DFT results

r²SCAN gives Al4GaCo4Mn (R-3m) an E_f of -0.38 eV/atom.

r²SCAN gives AlMgLu (Imma) a density ρ of 5.82 g/cc, an energy above the convex hull of competing phases of 39 meV per atom, an E_coh of 3.47 eV/atom and a density of states at the Fermi level of 0.63 per eV per atom.

r²SCAN gives glaserite-type rubidium lutetium double phosphate a net magnetization of 0.00 μB per atom.

r²SCAN gives PtIrSr (Imma) a volume of 19.4 Å3/atom.

r²SCAN gives TaMn2LiO6 (P312) a density ρ of 6.11 g/cc and an E_coh of 5.76 eV/atom.

r²SCAN+U+rVV10 predicts that Mn3F8 (P2_1/c) has a calculated E_gap of 1.21 eV.

r²SCAN gives AgCuSc (P4/nmm) a calculated E_gap of 0.00 eV.

r²SCAN predicts that V2MnO4 (I4_1/amd) has a density ρ of 4.86 g/cc and an E_coh of 5.89 eV/atom. Experiment gives V2MnO4 (cubic spinel, Fd-3m) a density of 4.76 g/cm³ (pycnometry).

r²SCAN+rVV10 predicts that SiAs2 (silicon diarsenide) (P-42_1m) has an energy of exfoliation of 22.5 meV Å⁻².

r²SCAN+rVV10 predicts that LiZnAs (lithium zinc arsenide) (P4/nmm) has a net magnetization of 0.00 μB per atom.

r²SCAN, by a search for non-collinear orders gives ScMn2KS4 (P-3m1) a total magnetization from a noncollinear calculation of 0.00 μB per formula unit.

r²SCAN predicts that InNaTe2 (I-42d) has a volume of 38.4 Å3/atom. In the lab, InNaTe2 (I4/mcm) shows a volume of 31.53 Å³/atom (diffraction).